Al$_2$PAs (P3m1, trigonal)
functional: r²SCAN+D4
V/N: 21.5 Å³ per atom

CsKO (F$\bar{4}$3m, cubic)
functional: MACE-MPA-0 (machine-learned potential)
heat of formation: -0.99 eV/atom

gold
functional: PBE
DOS near E$_F$ (about ±0.2 eV): 0.291 states/eV per atom
average electron speed at the Fermi level: 13.29 10⁵ m/s
polycrystalline shear modulus in the Voigt-Reuss-Hill approximation: 18.62 GPa
VRH Young's modulus: 53.50 GPa
C$_{11}$: 154.9 GPa
C$_{12}$: 133.0 GPa
measured: shear modulus 29.27 GPa (single crystal, 0 K, Hill average of measured single-crystal constants), Young's modulus 81 GPa (hard), C11 190 GPa, C12 163 GPa (fcc, 298 K)

TiMoP (Pmn2$_1$, orthorhombic)
functional: LDA
theoretical band gap: 0.00 eV

GaGeSiO$_6$ (P2, monoclinic)
functional: LAK
DOS near E$_F$ (about ±0.2 eV): 0.871 states/eV per atom

ScCN (C2/m, monoclinic)
functional: HSEsol
theoretical band gap: 1.59 eV

CoAg$_2$Al (P3m1, trigonal), under an applied pressure of 5 GPa
functional: PBE
remark: doubtful
net magnetization: 0.24 μB/atom

copper cadmium tin selenide (P$\bar{3}$m1, trigonal), under an applied pressure of 5 GPa
functional: PBE+D3(BJ)
remark: doubtful
density of states at the Fermi energy: 0.561 states/eV per atom

Gd$_2$Pd$_3$Si$_5$ (Ibam, orthorhombic)
functional: PBE+U
V/N: 17.3 Å³ per atom

CdHgSe$_2$ (P$\bar{4}$m2, tetragonal), under biaxial strain of -3% in the (001) plane
functional: PBE
remark: without LO-TO splitting
highest-frequency Γ mode without LO–TO splitting: 168 cm-1

Ga$_4$Al$_3$As$_7$ (R3m, rhombohedral)
functional: PET-OMat-S (machine-learned potential)
bulk modulus B$_0$: 63 GPa

FePtNi (I4mm, tetragonal)
functional: EAM (force field)
C$_{44}$: 118.0 GPa
Poisson's ratio (Voigt–Reuss–Hill average): 0.366

HZO (Cmmm, orthorhombic)
functional: PBEsol
remark: without LO-TO splitting
highest-frequency Γ mode without LO–TO splitting: 784 cm-1

Sr4Cd4Pb3Te3 (Cm), -1.5% biaxial strain in the (001) plane
functional: PBE
maximum first-shell bond length around lead: 3.177 angstrom
strain perpendicular to the (001) plane: 1.521 %

skutterudite CeFe4P12
functional: r2SCAN
theoretical band gap: 0.61 eV
measured: band gap 0.1 eV (filled skutterudite, NMR)

LaBi$_2$O$_4$Cl (P4/mmm, tetragonal), under +2.25% shear between [110] and [001]
functional: PBEsol+D3(BJ)
lowest Γ-point phonon frequency excluding acoustic modes (imaginary reported as negative): 54.97 cm-1